## P2Te2SeS (#2)
GGA-PBEsol results
m_e*: 0.33 m_e

## Sc2InAlN4 (#10), +1.2% uniaxial strain along [100]
GGA-PBEsol results
average volume per atom: 10.9 Å³ per atom

## RuPt2AgAl2 (#115)
optB86b-vdW results
N(E) within ~0.2 eV of E_F: 0.712 states/eV per atom

## CaRuPb2O6 (#148)
GGA-PBEsol results
ΔE_f: -1.49 eV atom⁻¹

## Cs2AuH5 (I4mm)
PBEsol+D3 results
harmonic average of the effective mass of holes over crystal directions: 1.153 m_e

## CsKH2S2 (#6)
r²SCAN results
static ε_r: 8.4

## ZrIrCu (#63), at 10 GPa
SevenNet-0 (machine-learned potential) results
min. optical phonon freq. at Γ (imag. as negative): 66.66 cm⁻¹

## Ni7Cu (#225)
HSE results
remark: without LO-TO splitting
top zone-centre optical mode: 290 cm⁻¹

## WTa2V3C3 (#156)
r²SCAN results
ΔE_f: -0.53 eV atom⁻¹

## Mg3BN3 (#123), -1.5% biaxial strain in the (001) plane
HSE results
unit cell dimension a: 3.034 Å
c: 7.898 Å
ρ: 2.872 g/cm^3
nearest-neighbor distance averaged over all atoms: 1.747 Å
minimum first-shell distance around B: 1.336 Å
longest B–neighbour distance in the first coordination sphere: 1.336 Å
expt.: Mg3BN3 (tetragonal, high-pressure phase): density = 2.75 g/cm³

## Li2CdSnSe2Te2 (#5)
GGA-PBEsol results
m_e*: 0.14 m_e

## SrRhO6I (P312)
PBEsol+U results
calculated bandgap: 1.25 eV

## Sb2S3 (#14), +1.6% biaxial strain in the (010) plane, other dimensions held
HSE06+D3(BJ) results
calculated bandgap: 2.40 eV
expt.: unstrained Sb2S3 (orthorhombic stibnite, Pnma): band gap = 1.7 eV (single crystal, optical absorption)

## L10 CoPt (#123), +1.2% uniaxial strain along [110]
GGA-PBEsol results
remark: without LO-TO splitting
top zone-centre optical mode: 223 cm⁻¹

## La5Ag (#123), +2% biaxial strain in the (110) plane
MS-B86bl results
N(E) within ~0.2 eV of E_F: 1.538 states/eV per atom
ΔE vs. the undeformed cell: 2.558 meV/atom
average in-plane stress (tensile positive): 0.667 GPa

## HfZr3Ti2N6 (#164)
PET-OMat-S (machine-learned potential) results
elastic constant C44: 162.1 GPa
VRH Poisson's ratio: 0.262
speed of sound (longitudinal, polycrystalline): 7.425 km s⁻¹
S-wave velocity of the polycrystalline material: 4.219 km s⁻¹
Debye temperature Θ_D from the average sound velocity: 623.4 K

## CaPdAs2O6 (#146)
GGA-PBEsol results
average volume per atom: 15.0 Å³ per atom

## RbGeSbBr6 (#149)
PBEsol+SOC results
m_e*: 0.68 m_e

## RbCrF6 (#148), -3.6% biaxial strain in the (0001) plane, other dimensions held
PBEsol+DMFT results
calculated bandgap: 0.00 eV

## Hf2Rh (#140)
GGA-PBEsol results
average volume per atom: 18.9 Å³ per atom

## K2TiH5 (P4/mmm), on the lattice of K2CrH5
HSE results
N(E) within ~0.4 eV of E_F: 0.239 states/eV per atom

## La2CuPtAu2Ge4 (#21)
GGA-PBEsol results
average volume per atom: 19.4 Å³ per atom

## AuCu2Al (#47)
HSE results
remark: doubtful: the k-mesh, or the interpolation on it, may be too coarse
N(E) within ~0.2 eV of E_F: 0.242 states/eV per atom
mean carrier speed at the Fermi energy: 11.64 10⁵ m/s

## MgHgSeTe (#8), on the lattice of MnHgSeTe
SevenNet-l3i5 (machine-learned potential) results
remark: doubtful
highest Gamma-point phonon wavenumber of the calculated cell: 259.2 cm⁻¹

## MgLa3Y2 (#123)
HSE results
remark: doubtful: it includes the strain energy of another functional's geometry
ΔE_f: 0.00 eV atom⁻¹

## RhPd2In3 (#123)
GGA-PBEsol results
average volume per atom: 16.8 Å³ per atom

## CdSiBr6 (#148)
GGA-PBEsol results
harmonic average of the effective mass of holes over crystal directions: 1.083 m_e
isotropic shear modulus μ (Hill approximation): 14.16 GPa
isotropic Young's modulus in the Voigt–Reuss–Hill (VRH) scheme: 36.20 GPa
elastic constant C11: 40.53 GPa
elastic constant C12: 13.45 GPa

## Cs2TiSe3 (#63), -2% biaxial strain in the (010) plane
GGA-PBEsol results
ΔE vs. the undeformed cell: 3.819 meV/atom
average in-plane stress (tensile positive): -0.937 GPa

## BeCdGe2P4 (#82)
GGA-PBEsol results
harmonic average of the effective mass of holes over crystal directions: 0.221 m_e

## SrMgZn2Si2 (P-3m1)
HSE results
N(E) within ~0.2 eV of E_F: 0.096 states/eV per atom
isotropic shear modulus μ (Hill approximation): 34.82 GPa
isotropic Young's modulus in the Voigt–Reuss–Hill (VRH) scheme: 86.92 GPa
elastic constant C11: 147.9 GPa
elastic constant C12: 46.98 GPa
elastic constant C13: 25.70 GPa

## ordered Sn0.25Ge0.75 (#160)
r²SCAN results
N(E) within ~0.2 eV of E_F: 0.037 states/eV per atom

## Pt2CoNiCu2Al4 (#8)
GGA-PBEsol results
B_0: 157 GPa